SrCu2Si2 (I4/mmm): calculated and measured properties

Lattice constant c
- calculated, DFT (PBEsol): 9.831 Å
- calculated, DFT (r2SCAN): 9.915 Å
- measured: 10 Å (ThCr2Si2 type)

Volume
- calculated, DFT (PBEsol): 16.82 Å³/atom
- calculated, DFT (PBE): 17.55 Å³/atom
- calculated, DFT-LDA: 16.27 Å³/atom
- calculated, PET-OMAD-S (machine-learned potential): 16.83 Å³/atom
- calculated, r2SCAN+rVV10: 17.07 Å³/atom
- calculated, DFT (r2SCAN): 17.25 Å³/atom
- calculated, PET-OMat-S (machine-learned potential): 17.44 Å³/atom
- calculated, r2SCANh: 17.26 Å³/atom
- measured: 17.64 Å³/atom (diffraction)

Lattice constant a
- calculated, DFT (r2SCAN): 4.17 Å
- calculated, DFT (PBEsol): 4.144 Å
- measured: 4.2 Å